Calculated properties

We ran mTASK on rhombohedral Y$_{2}$NiZnO$_{6}$ in R$\bar{3}$, No. 148 (in the Y$_{2}$PdZnO$_{6}$ lattice) and found that its calculated VBM–CBM gap is 1.76 eV.
Measurements on unstrained MoN (P63mc) find a band gap of 0 eV (a metal, no gap). We ran r2SCAN on MoN in P63/mmc (+2.4% uniaxial strain along [1-100]) and found that its calculated VBM–CBM gap is 0.00 eV.
When tetragonal Ti$_{2}$CoPt$_{2}$CuAl$_{2}$ in P$\bar{4}$m2, No. 115 (sheared by +4.5% between the [001] and [100] axes) is calculated with PBEsol (remark: not the ground state), the calculated VBM–CBM gap is 0.00 eV.
When rhombohedral Sc$_{4}$RhAu$_{2}$Ga in R$\bar{3}$m, No. 166 (1.5 GPa) is calculated with PBEsol, the calculated VBM–CBM gap is 0.00 eV.
We ran r2SCAN+D3(BJ) on monoclinic CH$_{5}$NS$_{2}$ in Pc, No. 7 (4 GPa) and found that its calculated VBM–CBM gap is 1.46 eV.
When cubic LiZrPdGa in P$\bar{4}$3m, No. 215 (in the LiZrPdAl lattice) is calculated with PBEsol, the calculated VBM–CBM gap is 0.00 eV.
When MgLa2CoCu in P4/mmm (on the lattice of MgLa2CoAg) is calculated with mBEEF, the calculated VBM–CBM gap is 0.00 eV.
We ran GW (G₀W₀@r2SCAN) on orthorhombic CsKMg$_{2}$BiSb in Aem2, No. 39 and found that its calculated VBM–CBM gap is 1.35 eV.